Calculated properties

Al4NP3 [Amm2, orthorhombic], biaxially strained by +1.5% in the (001) plane by r²SCAN => mean atomic volume 17.8 Å^3/atom
In5As3S3 [Pmm2, orthorhombic] by HSE12 => mean atomic volume 28.6 Å^3/atom
Ru2NiAl3 [P4/mmm, tetragonal] by HSE => mean atomic volume 12.8 Å^3/atom
AlSn3Cu2 [Fmm2] by MACE-MPA-0 (machine-learned potential) => mean atomic volume 19.9 Å^3/atom
TiAuAl [P-6m2, hexagonal] by GGA-PBEsol => mean atomic volume 16.3 Å^3/atom
TiIrCu [Cmcm, orthorhombic], 7.5 GPa by PET-OMAD-S (machine-learned potential) => mean atomic volume 13.2 Å^3/atom
LaYPdZn [Amm2] by r²SCAN => mean atomic volume 24.8 Å^3/atom
Y2LuFeO [P4/mmm], at 15 GPa by GGA-PBEsol => mean atomic volume 17.0 Å^3/atom
CuAu-I-type MnNi by HISS => mean atomic volume 13.0 Å^3/atom; vs measured: volume = 11.89 Å³/atom (diffraction)
Sr2AuP [R-3m, rhombohedral] by WC (remark: doubtful: it relaxed to a cell whose proportions differ from the given one's by over 8%) => mean atomic volume 29.3 Å^3/atom
InGaP2 [P-4m2], 3 + 3 superlattice by GFN1-xTB (tight binding) => mean atomic volume 24.1 Å^3/atom
SrLaAg2Ga2 [P-3m1, trigonal], -1.2% strain applied along the [11-20] axis by r2SCAN+D3(BJ)-ATM => mean atomic volume 24.8 Å^3/atom
RbK3In4Pb2Sn2 [I4mm, tetragonal] by HSE => mean atomic volume 35.2 Å^3/atom
ilmenite-type calcium metaplumbate by TM => mean atomic volume 14.6 Å^3/atom
IrSF [P3m1, trigonal], 2 GPa by SevenNet-l3i5+D3(BJ) (machine-learned potential) => mean atomic volume 15.5 Å^3/atom
MgZn2S3 [P3m1, trigonal], 0.5 GPa by GGA-PBEsol => mean atomic volume 20.1 Å^3/atom
PdTe (palladium monotelluride) [Cmcm, orthorhombic] by SOGGA => mean atomic volume 20.7 Å^3/atom; vs measured: PdTe (P63/mmc): volume = 21.17 Å³/atom (diffraction)
AuGaSe2 [I-42d] by MS-PBEl => mean atomic volume 24.7 Å^3/atom
BaYF5 [P4/mmm, tetragonal], biaxially strained by -0.75% in the (001) plane by SevenNet-l3i5 (machine-learned potential) => mean atomic volume 14.6 Å^3/atom
ZrTiO4 (zirconium titanate) [C2, monoclinic], biaxially strained by +1.5% in the (001) plane by PET-MAD-S 1.6 (machine-learned potential) => mean atomic volume 13.1 Å^3/atom
Mg3AgCu2 [P4/mmm, tetragonal] by GGA-PBEsol => mean atomic volume 15.9 Å^3/atom
YScIn2N4 [P4/mmm, tetragonal] by HSE => mean atomic volume 12.8 Å^3/atom
HfIn3N4 [Pm-3m, cubic] by r²SCAN => mean atomic volume 12.8 Å^3/atom
CdZn3S3Te [P3m1, trigonal], +0.75% strain applied along the [1-100] axis by r²SCAN => mean atomic volume 23.3 Å^3/atom